Computed values

PBE+D3(BJ) run on monoclinic NiPS3 (nickel thiophosphate) (C2/m, monoclinic) finished: volume = 18 Å³ per atom
DFT (PBEsol) run on monoclinic Pb3Ge7C2 (Cm, monoclinic) finished: volume = 23 Å³ per atom
DFT (PBEsol) run on monoclinic ordered Sn0.3125Ge0.3125Si0.375 (Cm, monoclinic) finished: volume = 25 Å³ per atom
optB88-vdW run on antifluorite rubidium sulphide (Fm-3m, cubic), at 1.5 GPa finished: volume = 36 Å³ per atom [observed: Rb2S (Fm-3m) at ambient pressure: volume 37.31 Å³/atom (diffraction)]
PET-OMAD-S (machine-learned potential) run on tetragonal TiNbCuRuAl4 (P-4m2, tetragonal), uniaxial [100] strain of +3% finished: volume = 15 Å³ per atom
PET-MAD-S 1.6 (machine-learned potential) run on cubic ordered Zn0.75Cd0.25Te (P-43m, cubic) finished: volume = 30 Å³ per atom
r²SCAN+rVV10 run on trigonal Sc2Ge2Te5 (P-3m1, trigonal), ε_biax = -2% in the (0001) plane finished: volume = 28 Å³ per atom
SevenNet-l3i5 (machine-learned potential) run on CsYO2 (P63/mmc), at 6 GPa finished: volume = 18 Å³ per atom
DFT-LDA run on hexagonal ordered W0.5Mo0.5S2 (P-6m2, hexagonal), ε_biax = -2% in the (0001) plane finished: volume = 16 Å³ per atom
PET-OMat-S+D3(BJ) (machine-learned potential) run on rhombohedral ordered AlP0.5As0.5 (R3m, rhombohedral) finished: volume = 21 Å³ per atom
DFT (PBEsol) run on rhombohedral ordered Cs0.75Rb0.25Cl0.25I0.75 (R-3m, rhombohedral) finished: volume = 42 Å³ per atom
rev-vdW-DF2 run on trigonal WV3Se6Te2 (P3m1, trigonal) finished: volume = 21 Å³ per atom
SevenNet-0 (machine-learned potential) run on trigonal ordered CuAl0.5Ga0.5Se2 (P-3m1, trigonal) finished: volume = 23 Å³ per atom
PW91 run on hcp elemental silver, hcp (A3) input geometry finished: volume = 18 Å³ per atom [observed: volume 17.81 Å³/atom (diffraction)]
MACE-MPA-0 (machine-learned potential) run on TlI (Fm-3m) finished: volume = 46 Å³ per atom [observed: TlI (Pm-3m): volume 36.99 Å³/atom (diffraction)]
optB86b-vdW run on zinc-blende scandium mononitride finished: volume = 14 Å³ per atom [observed: ScN (Fm-3m): volume 11.39 Å³/atom (diffraction)]
PET-OMat-S (machine-learned potential) run on B5N2As3 (Imm2), at 16 GPa finished: volume = 10 Å³ per atom
r²SCAN+rVV10 run on hexagonal GST147 (P-3m1, trigonal), ε_biax = +2.4% in the (0001) plane finished: volume = 32 Å³ per atom
PBE+D3(BJ) run on trigonal ordered In0.75Ga0.25Se0.5S0.5 (P3m1, trigonal), ε_biax = -3% in the (0001) plane finished: volume = 26 Å³ per atom
PET-OMAD-S (machine-learned potential) run on rhombohedral Cu6InAuS4 (R-3, rhombohedral), ε_biax = -0.5% in the (10-10) plane (remark: doubtful: the cells may differ in a second way, such as a distortion that only some of them made, so their differences needn't come from the stated change) finished: volume = 16 Å³ per atom
DFT (PBEsol) run on tetragonal Cu2HgSiSe4 (I-4, tetragonal), at 1 GPa finished: volume = 22 Å³ per atom
SevenNet-l3i5 (machine-learned potential) run on ZrTi5N6 (C2/m), +2% biaxial strain in the (001) plane finished: volume = 10 Å³ per atom
PET-MAD-S 1.6 (machine-learned potential) run on hcp titanium, ε_biax = -2.4% in the (10-10) plane finished: volume = 17 Å³ per atom [observed: unstrained Ti (P63/mmc): volume 17.66 Å³/atom (diffraction)]
MACE-MPA-0 (machine-learned potential) run on MnPtAgGe (F-43m) finished: volume = 16 Å³ per atom
DFT-LDA run on rhombohedral Ge2Bi2Te5 (R3m, rhombohedral) finished: volume = 30 Å³ per atom
GFN1-xTB (tight binding) run on rhombohedral ordered Ge0.875Sn0.125 (R3, rhombohedral) finished: volume = 23 Å³ per atom
DFT (PBE) run on orthorhombic ordered TiGe0.5Si1.5 (C222, orthorhombic), uniaxial [001] strain of +2.4% finished: volume = 15 Å³ per atom
MACE-MPA-0 (machine-learned potential) run on orthorhombic TiWO5 (Amm2, orthorhombic), uniaxial [010] strain of +0.8% finished: volume = 14 Å³ per atom
PET-OMAD-S (machine-learned potential) run on Pd4GeSi (P-6), -1.5% biaxial strain in the (0001) plane finished: volume = 14 Å³ per atom
DFT (r2SCAN) run on BaSr2Sn3O9 (P4/mmm), +1.6% uniaxial strain along [110] finished: volume = 14 Å³ per atom
PET-OMAD-S (machine-learned potential) run on trigonal BeCdNCl (P3m1, trigonal), at 5 GPa finished: volume = 16 Å³ per atom
PET-MAD-S 1.6 (machine-learned potential) run on cubic PtSb (Fm-3m, cubic) finished: volume = 21 Å³ per atom [observed: PtSb (P63/mmc): volume 20.10 Å³/atom (diffraction)]